DFT results

r²SCAN+U gives Ca8Ni15SiO24(O2)8 (space group No. 8) a mean atomic volume of 12.9 Å3/atom. r²SCAN+rVV10 gives V13S27 (space group No. 4) (remark: the magnetic order is undecided) a maximum local magnetic moment of 1.73 μB, a J_s of 0.30 T, a modulus of the electron spin polarization P(E_F) of 100 % and an energy by which FM order is favored over the best competing order of 0.0 meV per magnetic atom. r2SCAN meta-GGA predicts that Ti3Au2C2 (space group No. 166) has a density of 9.92 g/cc, an energy relative to competing phases of -8 meV atom⁻¹, an atomization energy per atom of 5.94 eV/atom and a N(E_F) of 0.48 per eV per atom. r2SCAN meta-GGA gives Ta2GeB3 (space group No. 63) a rigidity modulus of 169 GPa and an E-modulus of 407 GPa. HSE06 hybrid DFT gives La2Ti3O7Se2 (space group No. 36) a calculated smallest direct band-gap energy E_g,dir of 1.92 eV, a bandgap calculated with spin–orbit coupling (SOC) of 1.75 eV, a density of 4.85 g/cc and an energy relative to competing phases of 69 meV atom⁻¹. r2SCAN meta-GGA gives TaIr4Ge (space group No. 139) a mean atomic volume of 14.7 Å3/atom. HSEsol predicts that Mg5Cd3InSe9 (space group No. 1) has a calculated band gap of 0.86 eV. r2SCAN meta-GGA gives MnTi2O6 (space group No. 60) a formation energy of -2.86 eV/atom. the study of a defect (r²SCAN, against HSE06's band edges) gives Te on I's site in Al4P2I3Br3 (space group I-4) a defect formation energy for a midgap Fermi level, minimized over the allowed atomic chemical potentials of 0.69 eV. r2SCAN meta-GGA predicts that Cu3Al2Te5 (space group No. 36) has a density of 5.45 g/cc, an energy relative to competing phases of 12 meV atom⁻¹, an atomization energy per atom of 3.37 eV/atom and a N(E_F) of 0.29 per eV per atom. r²SCANh gives CaCdSn2As4 (space group No. 82) a calculated band gap of 0.96 eV. r²SCAN+rVV10 gives Li2BeB4C4 (space group No. 11) a total magnetic moment per atom of 0.00 μ_B/atom. HSE06 hybrid DFT gives CuNbO3 (space group C2/m) a calculated band gap of 2.21 eV. Measurements on CuNbO3 (C2/m) find a band gap of 2.0 eV (monoclinic). r²SCAN+rVV10 predicts that Pd3Au6Sn (space group No. 65) has a total magnetic moment per atom of 0.00 μ_B/atom. r²SCAN+U predicts that Ca3VO4 (space group No. 139) has a maximum local magnetic moment of 2.26 μB, a J_s of 0.00 T and an energy by which FM order is favored over the best competing order of -53 meV per magnetic atom. r2SCAN meta-GGA predicts that K2Cu3Si4O8Te2 (space group P-3m1) has a total magnetic moment per atom of 0.00 μ_B/atom. DFT (PBEsol) gives Rb3Nb8O12 (space group I4/mmm) a bulk modulus of 100 GPa. HSE06 hybrid DFT predicts that Be3Ga4AlSi3BN12 (space group Pc) has a mean atomic volume of 9.2 Å3/atom. r²SCAN+rVV10 predicts that Cs5Sc4O8 (space group No. 65) has a total magnetic moment per atom of 0.00 μ_B/atom. HSE06 hybrid DFT gives CuTaO3 (space group No. 148) a calculated smallest direct band-gap energy E_g,dir of 3.25 eV, a bandgap calculated with spin–orbit coupling (SOC) of 3.21 eV, a density of 8.03 g/cc and an energy relative to competing phases of 118 meV atom⁻¹. Experiment gives CuTaO3 (R-3c) a band gap of 2.23 eV (powder, diffuse reflectance). r²SCAN+U gives BaNiAs2O7 (space group P21/c) a total magnetic moment per atom of 0.00 μ_B/atom. r2SCAN meta-GGA predicts that K3NaSn2O6 (space group No. 12) has a mean atomic volume of 14.1 Å3/atom. r2SCAN meta-GGA gives a (110)-oriented NiRhP6 surface (space group No. 12) a surface formation energy of 1.10 J/m². DD-r²SCANH with spin-orbit coupling gives Be2Sn2AsP3 (space group No. 5) a calculated band gap of 1.49 eV.